DFT results

ordered Si$_{0.5}$Ge$_{0.5}$O$_{2}$ in P2$_{1}$, No. 4, 4 + 4 superlattice
functional: rigid-ion Morse (force field)
volume: 17.7 Å³/atom

Rb$_{2}$Pt$_{3}$S$_{4}$ in Fmmm, No. 69
functional: PET-OMat-S (machine-learned potential)
volume: 26.6 Å³/atom
experiment: volume = 25.59 Å³/atom (diffraction)

TiBrClI2 in Cmmm, 2 + 2 superlattice
functional: rev-vdW-DF2
volume: 30.9 Å³/atom

Sc3CuPt in P2/m, 1 + 1 superlattice
functional: DFT (PBEsol)
volume: 19.5 Å³/atom

Al$_{3}$SbTe$_{2}$ in I4/mmm, No. 139
functional: DFT (r2SCAN)
volume: 24.3 Å³/atom

HfZrB4 in P6/mmm, 1 + 1 superlattice
functional: optB88-vdW
volume: 10.1 Å³/atom

In2GaAlSb2As2 in Cm, 4 + 4 superlattice
functional: DFT (PBEsol)
volume: 28.5 Å³/atom

LiTlBr$_{2}$Cl$_{2}$ in Cm, No. 8, 1 + 1 superlattice
functional: HSE06+D3(BJ)
volume: 25.0 Å³/atom

BaSrNi$_{2}$Sn$_{2}$ in P2$_{1}$/m, No. 11, 2 + 2 superlattice
functional: SevenNet-0 (machine-learned potential)
volume: 26.7 Å³/atom

Hf2Cu2SnSiP2 in P-4m2
functional: DFT (PBEsol)
volume: 15.6 Å³/atom

Sc4RuAg2Ga in R-3m
functional: DFT (PBEsol)
volume: 18.1 Å³/atom

AIS in R$\bar{3}$m, No. 166
functional: PET-OMat-S (machine-learned potential)
volume: 20.3 Å³/atom
experiment: volume = 19.76 Å³/atom (diffraction)